Simulation summary

According to r2SCAN+U, AgNiF5 (C2/c) has a mass density of 4.71 g/cm³ and a decomposition energy (negative if stable) of 9 meV atom⁻¹.
According to r2SCAN, static, by perturbation theory, ordered In0.875Al0.125P (F-43m) has a max. static d_eff (all polarizations parallel) of 63.27 pm/V and a powder average of the second-order non-linear coefficient d at zero frequency of 46.31 pm/V.
According to HSE06 hybrid DFT, ordered Ca7Cd0.5Zn0.5O8 (P4/mmm) has a calculated bandgap of 4.47 eV.
At the r2SCAN meta-GGA level, pyrochlore Zr2La2O7 shows an average volume per atom of 14.4 Å³ per atom. In experiments on it, the volume is 14.35 Å³/atom (diffraction).
At the r2SCAN meta-GGA level, V3W5 (R-3m) shows a ΔH_f of -0.10 eV per atom.
At the r2SCAN meta-GGA level, ZnNi3Si2 (P1) shows a bulk elastic modulus of 191 GPa.
At the r2SCAN meta-GGA level, GaZn2AgS4 (I-42m) shows a mass density of 4.42 g/cm³, a decomposition energy (negative if stable) of 10 meV atom⁻¹ and an energy of cohesion of 3.36 eV per atom.
According to r2SCAN meta-GGA, K3Pd2O4 (Cmcm) (remark: the magnetic order is undecided) has a max. atomic moment of 0.24 Bohr magnetons, a saturation magnetic polarisation J_s of 0.07 T, an absolute spin polarisation at the Fermi level of 100 % and a ferromagnetic stabilization energy relative to the lowest competing magnetic order of 1 meV per magnetic atom.
At the r2SCAN+rVV10 level, Ta2S9 (P-1) shows a mass density of 4.41 g/cm³, a decomposition energy (negative if stable) of 69 meV atom⁻¹ and an energy of cohesion of 4.67 eV per atom.
At the r2SCAN meta-GGA level, La2Pt8As (P4/mmm) shows a ΔH_f of -0.64 eV per atom.
According to r2SCANh, TlNaS2 (R-3m) has a static k value of 20.4.
At the Boltzmann equation in r2SCAN level, ScVO8S2 (P21/c) shows a r2SCAN BTE coherent share of κ_lat at 300 K of 26.32 %, an anisotropy factor κ_lat(max)/κ_lat(min) at T = 300 K from the BTE with the r2SCAN meta-GGA of 1.52, a r2SCAN BTE phonon thermal conductivity κ_ph in the direction of poorest heat conduction at 300 K of 1.46 W/m-K, a mean relative phonon linewidth at 300 K (BTE, r2SCAN) of 2.82 % and a directionally averaged lattice thermal conductivity κ_L at 300 K from the r2SCAN phonon BTE of 1.77 W/m-K.